DFT results

We ran DFT-PBEsol on Au$_5$In [No. 25] and found that its D$_{calc}$ is 17.11 g/cm³, its average nearest-neighbor distance ⟨d$_{NN}$⟩ is 2.853 angstrom, its cell length a is 3.074 angstrom, its unit-cell edge length b is 4.680 angstrom, its unit-cell parameter c is 14.84 angstrom and its mean bond length between the Au site and its 12 nearest neighbours is 2.923 angstrom. We ran DFT-PBEsol on ordered Sn$_{1.5}$Si$_{0.5}$C [No. 156] and found that its D$_{calc}$ is 6.164 g/cm³, its average nearest-neighbor distance ⟨d$_{NN}$⟩ is 2.124 angstrom, its cell length a is 3.240 angstrom, its unit-cell parameter c is 12.10 angstrom and its mean bond length between the C site and its 4 nearest neighbours is 1.941 angstrom. We ran DFT-PBEsol on GeRuSi [F-43m] and found that its D$_{calc}$ is 7.040 g/cm³, its average nearest-neighbor distance ⟨d$_{NN}$⟩ is 2.491 angstrom, its cell length a is 5.753 angstrom and its mean bond length between the Ge site and its 4 nearest neighbours is 2.491 angstrom. When As$_2$B$_3$InN$_6$ [No. 156] (pressurized to 8 GPa) is calculated with PBE+D3(BJ), the D$_{calc}$ is 4.975 g/cm³, the average nearest-neighbor distance ⟨d$_{NN}$⟩ is 1.768 angstrom and the mean bond length between the In site and its 3 nearest neighbours is 2.273 angstrom. In the lab, AlN (P63mc) shows a density of 3.26 g/cm³ (hexagonal, theoretical) and a = 3.112 Å (wurtzite, 300 K). We ran DFT-PBE on wurtzite AlN and found that its D$_{calc}$ is 3.196 g/cm³, its average nearest-neighbor distance ⟨d$_{NN}$⟩ is 1.903 angstrom, its cell length a is 3.130 angstrom, its unit-cell parameter c is 5.019 angstrom and its mean bond length between the Al site and its 4 nearest neighbours is 1.906 angstrom. When Si$_2$TaZr [No. 6] is calculated with DFT-PBEsol, the D$_{calc}$ is 8.479 g/cm³, the average nearest-neighbor distance ⟨d$_{NN}$⟩ is 2.533 angstrom, the cell length a is 5.129 angstrom, the unit-cell edge length b is 3.757 angstrom, the unit-cell parameter c is 13.35 angstrom and the lattice parameter β (conventional cell) is 90.70 deg. We ran DFT-PBEsol on CdCoO$_4$Pt$_2$ [No. 10] and found that its D$_{calc}$ is 11.05 g/cm³, its average nearest-neighbor distance ⟨d$_{NN}$⟩ is 1.934 angstrom, its cell length a is 5.480 angstrom, its unit-cell edge length b is 2.855 angstrom, its unit-cell parameter c is 6.332 angstrom and its lattice parameter β (conventional cell) is 108.5 deg. We ran DFT-PBEsol on antiperovskite AlNTi$_3$ (biaxial ε$_∥$ = -0.75%, (001) plane) and found that its D$_{calc}$ is 4.496 g/cm³, its average nearest-neighbor distance ⟨d$_{NN}$⟩ is 2.206 angstrom, its d$_{min}$(N–first shell) is 2.030 angstrom, its first-shell N bond distance (max.) is 2.067 angstrom and its out-of-plane strain normal to (001) is 1.047 %. We ran DFT-PBEsol on InB3N2As2 [R3m] and found that its D$_{calc}$ is 5.495 g/cm³, its average nearest-neighbor distance ⟨d$_{NN}$⟩ is 1.768 angstrom, its cell length a is 3.263 angstrom, its unit-cell parameter c is 31.97 angstrom and its mean bond length between the In site and its 3 nearest neighbours is 2.104 angstrom. Measurements on NbO3Rb (Amm2) find a = 3.994, b = 5.822, c = 5.865 Å (orthorhombic perovskite, single crystal, 293 K, single-crystal XRD, on the paper's own axes). We ran DFT-PBEsol on perovskite-type NbO$_3$Rb [No. 38] and found that its D$_{calc}$ is 5.595 g/cm³, its average nearest-neighbor distance ⟨d$_{NN}$⟩ is 2.081 angstrom, its cell length a is 3.985 angstrom, its unit-cell edge length b is 5.794 angstrom, its unit-cell parameter c is 5.821 angstrom and its mean bond length between the Rb site and its 12 nearest neighbours is 2.877 angstrom. When CHf$_2$Si [No. 26] is calculated with DFT (r2SCAN), the D$_{calc}$ is 11.66 g/cm³, the average nearest-neighbor distance ⟨d$_{NN}$⟩ is 2.350 angstrom, the cell length a is 3.407 angstrom, the unit-cell edge length b is 4.991 angstrom, the unit-cell parameter c is 6.653 angstrom and the mean distance between the Hf site and its first-shell neighbors is 2.719 angstrom. We ran DFT (r2SCAN) on ordered In$_{0.375}$Al$_{0.625}$ [No. 10] (remark: doubtful: the cells may differ in a second way, such as a distortion that only some of them made, so their differences needn't come from the stated change) and found that its D$_{calc}$ is 4.978 g/cm³, its average nearest-neighbor distance ⟨d$_{NN}$⟩ is 2.915 angstrom, its cell length a is 5.229 angstrom, its unit-cell edge length b is 3.036 angstrom, its unit-cell parameter c is 10.35 angstrom and its lattice parameter β (conventional cell) is 103.3 deg.